First-principles data

formula  symmetry  case  method  result  observed
Ga5InN6  R3, rhombohedral  -  r2SCAN  unit-cell edge length a 5.629 Å; lattice constant c 15.83 Å  -
tungsten(IV) sulfide  -  point defect P_S in a sheet, 1/24 substitution  PBEsol  unit-cell edge length a 3.153 Å; separation of the outermost nuclei along the surface normal 3.174 Å; mean dopant-site bond length (CN = 3) 2.423 Å; change in the in-plane area per atom 0.444 %  -
ThPd4Al8  C2/m, monoclinic  point defect Ag_Pd, 1/8 substitution  r2SCAN  unit-cell edge length a 10.43 Å; length of lattice vector b 8.912 Å; lattice constant c 5.422 Å; mean dopant-site bond length (CN = 10) 2.731 Å; relative change in volume per atom 0.913 %  -
Ga3AlO6  R3  -  PBEsol  unit-cell edge length a 4.948 Å; lattice constant c 13.34 Å; calculated density 5.849 g/cm3; mean nearest-neighbour distance 1.908 Å; average distance from Ga to its 6 nearest neighbors 2.005 Å  -
Zr2TiGeO8  Pmmm  F substituting for O (next to 2 Ge and 1 Zr), 1 in 24  PBE  unit-cell edge length a 3.152 Å; length of lattice vector b 6.612 Å; lattice constant c 6.820 Å; mean dopant-site bond length (CN = 3) 2.282 Å; relative change in volume per atom 1.407 %  -
vacancy-ordered double perovskite cesium hexachlorotellurate(IV)  Fm-3m, cubic  point defect Bi_Te, 1/4 substitution  r2SCAN  unit-cell edge length a 10.57 Å; mean dopant-site bond length (CN = 6) 2.640 Å; relative change in volume per atom -0.206 %  -
SrCaW2O8  I-4, tetragonal  point defect Ta_W (site 1 of 2), 1/4 substitution  PBE  unit-cell edge length a 5.418 Å; lattice constant c 11.78 Å; mean dopant-site bond length (CN = 4) 1.881 Å; relative change in volume per atom -0.172 %  -
YPtSb  F-43m  Zr substituting for Y, 1 in 8  PBE  unit-cell edge length a 6.603 Å; mean dopant-site bond length (CN = 4) 2.724 Å; relative change in volume per atom -0.667 %  -
Co4GeSi3  R3, rhombohedral  point defect Pt_Co (next to 6 Co, 1 Ge and 6 Si), doped with 6.25% platinum  PBEsol  unit-cell edge length a 6.283 Å; lattice constant c 7.776 Å; mean dopant-site bond length (CN = 13) 2.614 Å; relative change in volume per atom 1.995 %  -
CdSiH6  R-3, rhombohedral  -  PBE  unit-cell edge length a 5.073 Å; lattice constant c 12.45 Å  -
Sc2InGa2N5  R3m  Cd substituting for Ga (site 2 of 2), 1 in 8  r2SCAN  unit-cell edge length a 3.175 Å; lattice constant c 38.11 Å; mean dopant-site bond length (CN = 6) 2.306 Å; relative change in volume per atom 1.875 %  -
Na2PdC2  P-3m1, trigonal  point defect Ir_Pd, 1/6 substitution  r2SCAN  unit-cell edge length a 4.458 Å; lattice constant c 5.225 Å; mean dopant-site bond length (CN = 2) 1.964 Å; relative change in volume per atom 0.697 %  -
SnGe5Si2  Cm, monoclinic  point defect In_Ge (site 2 of 3), doped with 20% indium  PBE  unit-cell edge length a 8.246 Å; length of lattice vector b 8.406 Å; lattice constant c 7.166 Å; mean dopant-site bond length (CN = 4) 2.681 Å; relative change in volume per atom 5.624 %  -
MnP-type PdSi  Pnma  Ag substituting for Pd, 1 in 16  PBEsol  unit-cell edge length a 5.592 Å; length of lattice vector b 3.424 Å; lattice constant c 6.121 Å; mean dopant-site bond length (CN = 10) 2.695 Å; relative change in volume per atom 0.776 %  -
MgLuLi2  Fm-3m, cubic  -  PBE  unit-cell edge length a 7.048 Å; calculated density 4.045 g/cm3; mean nearest-neighbour distance 3.052 Å; separation of the closest pair of atoms 3.052 Å  -
Mo2S3Se  -  sheet  r2SCAN  unit-cell edge length a 3.217 Å; length of lattice vector b 11.13 Å; mean nearest-neighbour distance 2.423 Å; separation of the outermost nuclei along the surface normal 3.468 Å; average distance from Se to its 3 nearest neighbors 2.532 Å  -
Cd5S2Se2Te  I-4m2, tetragonal  -  PBE  unit-cell edge length a 4.381 Å; lattice constant c 30.67 Å  -
Pb2CGe  P-4m2, tetragonal  point defect P_Ge, doped with 12.5% phosphorus  PBEsol  unit-cell edge length a 4.049 Å; lattice constant c 5.997 Å; mean dopant-site bond length (CN = 4) 2.656 Å; relative change in volume per atom -0.572 %  -
ScCl3  R-3  -  r²SCAN+D3(BJ)  unit-cell edge length a 6.350 Å; lattice constant c 17.55 Å  a = 6.378, c = 17.79 Å (293 K, diffraction)
rock-salt MgS  Fm-3m  -  PBE  unit-cell edge length a 5.228 Å; calculated density 2.620 g/cm3; mean nearest-neighbour distance 2.614 Å; average distance from S to its 6 nearest neighbors 2.614 Å  a = 5.2 Å (cubic, 298 K), density = 2.66 g/cm³ (NaCl type)
bismuth antimonide  R3m, rhombohedral  -  PBEsol  unit-cell edge length a 4.428 Å; lattice constant c 11.44 Å; calculated density 8.486 g/cm3; mean nearest-neighbour distance 3.004 Å; average distance from Sb to its 6 nearest neighbors 3.200 Å  BiSb (R-3m): density = 8.392 g/cm³ (284.15 K, specific gravity of Bi-Sb alloy)
CdZnSSe  P3m1, trigonal  point defect Cl_S (next to 3 Cd and 1 Zn), 1/8 substitution  PBE  unit-cell edge length a 4.126 Å; lattice constant c 13.72 Å; mean dopant-site bond length (CN = 4) 2.726 Å; relative change in volume per atom 1.877 %  -
Mo6C5  C2/m  -  r2SCAN  unit-cell edge length a 5.363 Å; length of lattice vector b 9.375 Å; lattice constant c 5.310 Å; calculated density 8.406 g/cm3; mean nearest-neighbour distance 2.066 Å; ∠(a, c) of the conventional cell 109.8 deg  -
Ge6Si5C  P3m1  -  PBEsol  unit-cell edge length a 3.802 Å; lattice constant c 18.91 Å  -